Calculated properties

LiCrTiO4 in Imma by r2SCAN -> E$_{f}$ -2.82 eV per atom
cesium magnesium cadmium hydride Cs$_{2}$MgCdH$_{6}$ in P$\bar{3}$m1, #164 by PBE0 -> E$_{f}$ -0.13 eV per atom
scandium cobalt germanide ScCoGe$_{2}$ in Immm, #71 by r2SCAN -> E$_{f}$ -0.52 eV per atom
sodium scandium fluoride Na$_{3}$ScF$_{6}$ in P2$_{1}$/c, #14 by HSE06 -> E$_{f}$ -3.41 eV per atom
cerium silicide Ce$_{3}$Si$_{2}$ in P4/mbm, #127 by r2SCAN -> E$_{f}$ -0.64 eV per atom
SrMg2As2 in I4/mmm by PBE -> E$_{f}$ -0.85 eV per atom
Ca(ClO$_{2}$)$_{2}$ in Ccce, #68 by r2SCAN -> E$_{f}$ -0.93 eV per atom; vs measured: Ca(ClO2)2 (phase not stated): formation enthalpy -162.1 kcal/mol (298 K)
B$_{2}$O$_{3}$ in I2$_{1}$3, #199 by r2SCAN -> E$_{f}$ -2.51 eV per atom; vs measured: B2O3 (hexagonal, P3121): formation enthalpy -1272 kJ/mol
rubidium sulfide RbS in Cmce, #64 by r²SCAN+rVV10 -> E$_{f}$ -1.09 eV per atom
thulium platinum boride TmPt$_{3}$B in I4mm, #107 by PBE -> E$_{f}$ -0.90 eV per atom
Li$_{4}$Ca$_{3}$O$_{2}$(BO$_{3}$)$_{2}$ in C2/m, #12 by r2SCAN -> E$_{f}$ -2.71 eV per atom
cesium rhodium niobium telluride Cs$_{2}$Rh$_{3}$Nb$_{3}$Te$_{12}$ in P1, #1 by r²SCAN+rVV10 -> E$_{f}$ -0.64 eV per atom
Fe$_{2}$CrO$_{3}$F$_{3}$ in P$\bar{1}$, #2 by BEEF-vdW -> E$_{f}$ -1.93 eV per atom
intermetallic YPd$_{4}$AuAl$_{2}$ in I4/mmm, #139 by r2SCAN -> E$_{f}$ -0.92 eV per atom
Na2Si3O7 in Cmc21 by r2SCAN -> E$_{f}$ -2.79 eV per atom
CsW4O12 in F-43m by PBEsol -> E$_{f}$ -2.22 eV per atom
radium cadmium arsenide Ra$_{2}$CdAs$_{2}$ in Pnma, #62 by r²SCAN+rVV10 -> E$_{f}$ -1.02 eV per atom
sodium lithium molybdenum oxide NaLiMoO$_{4}$ in I$\bar{4}$, #82 by r2SCAN -> E$_{f}$ -2.24 eV per atom
GeTa$_{3}$Se$_{6}$ in P6$_{3}$22, #182, no spin by r2SCAN -> E$_{f}$ -0.79 eV per atom
tungsten carbide WC in P6$_{3}$/mmc, #194, no spin by r2SCAN -> E$_{f}$ 0.06 eV per atom; vs measured: WC (P-6m2): formation enthalpy -8.9 kcal/mol, or -0.193 eV/atom (298 K)
intermetallic Zr$_{3}$Ir in Pm$\bar{3}$n, #223 by PBE -> E$_{f}$ -0.45 eV per atom
CsTiF4 in P4/mmm by PBE -> E$_{f}$ -3.20 eV per atom
calcium cadmium silicide CaCdSi in Pnma, #62 by r²SCAN+rVV10 -> E$_{f}$ -0.44 eV per atom
lanthanum hafnium tantalum nitride La$_{2}$Hf$_{2}$Ta$_{2}$N$_{5}$ in R$\bar{3}$m, #166 by r2SCAN -> E$_{f}$ -1.50 eV per atom
intermetallic V$_{2}$ReIr in Fm$\bar{3}$m, #225 by r2SCAN -> E$_{f}$ -0.40 eV per atom
CuAu-ordered CuGaS$_{2}$ by r²SCAN+rVV10 -> E$_{f}$ -0.70 eV per atom
Ar$_{2}$YInF$_{6}$ in Fm$\bar{3}$m, #225 by HSE06 -> E$_{f}$ -2.70 eV per atom
alpha-AlPO$_{4}$ by HSE06 -> E$_{f}$ -2.78 eV per atom; vs measured: formation enthalpy -1734 kJ/mol (298.15 K, HF solution calorimetry of Juza et al.)
bismuth palladium oxide BiPd$_{2}$O$_{4}$ in P4$_{2}$/mmc, #131 by PBE -> E$_{f}$ -0.64 eV per atom
BeSiO$_{3}$ in R$\bar{3}$m, #166 by r2SCAN -> E$_{f}$ -2.96 eV per atom
Li$_{4}$VO$_{4}$F in P$\bar{1}$, #2 by r2SCAN -> E$_{f}$ -2.67 eV per atom
intermetallic Sc$_{2}$Mn$_{3}$Os in P6$_{3}$/mmc, #194 by r2SCAN -> E$_{f}$ -0.29 eV per atom